## tetragonal NiAcO2F [I4/mcm]
r²SCAN+U results
computed minimum vertical gap between the valence and conduction bands: 3.69 eV

## double perovskite TaInBa2O6
G0W0 from r²SCAN results
smallest direct quasiparticle gap from G0W0 on top of r2SCAN: 6.39 eV
difference between the direct and fundamental band gaps (G0W0 from r2SCAN): 0.00 eV

## orthorhombic Li13N3S2 [Amm2]
r²SCAN+rVV10 results
magnetic moment per atom: 0.0 Bohr magnetons per atom

## monoclinic AcLaF6 [P21/m]
DFT-PBEsol results
average sound velocity vm: 2.62 km s⁻¹
maximum speed of sound in any direction: 5.40 km s⁻¹
min. single-crystal sound speed (all directions): 2.03 km s⁻¹
characteristic acoustic impedance of the polycrystalline material: 30.6 MRayl
amorphous limit of the lattice thermal conductivity at 300 K from the Cahill model: 0.79 W/mK

## Eu2SiO4 [P21/m]
DFT (r2SCAN) results
atomic volume: 15 Å^3/atom
experiment: Eu2SiO4 (Pnma): volume = 14.10 Å³/atom (diffraction)

## K3Mn2Pd2F12 [P1]
r²SCAN+U results
theoretical density: 3.85 g/cm3
density of states at the Fermi level: 0.035 per eV per atom

## Heusler InCu2Lu
DFT (r2SCAN) results
formation energy from the elements: -0.3 eV per atom

## triclinic RbHSO4·H2O [P1]
rev-vdW-DF2 results
atomic volume: 13 Å^3/atom

## Ca4MgSb4 [Cmce]
r²SCAN+rVV10 results
theoretical density: 4.29 g/cm3
E_compound − E_competing phases: 57 meV/atom
crystal binding energy relative to isolated atoms: 3.45 eV per atom

## orthorhombic B2Se2S [Cmcm]
hybrid DFT (HSE06) results
computed minimum vertical gap between the valence and conduction bands: 1.24 eV

## rhombohedral TiKTe2 [R3m]
r²SCAN+rVV10 results
remark: the magnetic order is undecided
magnetic moment per atom: 0.0 Bohr magnetons per atom

## rhombohedral Mo4LiS8 [R3m]
DFT (r2SCAN) results
atomic volume: 18 Å^3/atom

## monoclinic MnAgO2 [C2/m], double counting: following, kelvin: 600
PBEsol+DMFT at 600 K, paramagnetic results
paramagnetic DMFT band gap: 1.6 eV
DMFT long-time local moment along one axis in the paramagnetic state, maximum over sites: 3.9 μB
largest DMFT instantaneous local moment m_inst along the spin quantisation axis: 3.97 μB
experiment: MnAgO2 (C2/m): band gap = 1.43 eV (powder, indirect optical transition)

## tetragonal ScGdSb [P4/nmm]
DFT (r2SCAN) results
computed band gap: 0.0 eV

## YbPd2 [Fd-3m]
DFT (r2SCAN) results
formation energy from the elements: -0.8 eV per atom

## CaSnBr4 [C2/m]
r²SCAN+rVV10 results
formation energy from the elements: -1.5 eV per atom

## rhombohedral Eu2HCl4 [R-3m]
r²SCAN+U, with Eu²⁺ and U = 5 eV results
band gap calculated using r²SCAN+U with explicit 4f electrons: 3.68 eV

## rock-salt AgBr [Fm-3m]
rev-vdW-DF2 results
theoretical density: 6.51 g/cm3
E_compound − E_competing phases: -31 meV/atom
experiment: density = 6.47 g/cm³ (single crystal, 293 K)

## monoclinic MgPbOCl2 [C2/m]
DFT (r2SCAN) results
magnetic moment per atom: 0.0 Bohr magnetons per atom

## tetragonal Li3PO2F4 [I-42m]
hybrid DFT (HSE06) results
magnetic moment per atom: 0.0 Bohr magnetons per atom

## trigonal MnReSi [P-3m1]
DFT (r2SCAN) results
largest atom-resolved magnetic moment: 3.03 μB
saturation magnetization: 0.04 T
abs((N_↑ − N_↓)/(N_↑ + N_↓)) at EF: 62 %
energy of the lowest non-ferromagnetic order relative to the ferromagnetic state: -165 meV per magnetic atom

## orthorhombic OsKCs2O6 [Imm2]
DFT (r2SCAN) results
formation energy from the elements: -1.4 eV per atom

## beta-K2Te2 [P63/mmc]
r²SCAN+rVV10 results
G: 7 GPa
E: 19 GPa

## cubic BeNi [Fd-3m]
DFT (r2SCAN) results
magnetic moment per atom: 0.0 Bohr magnetons per atom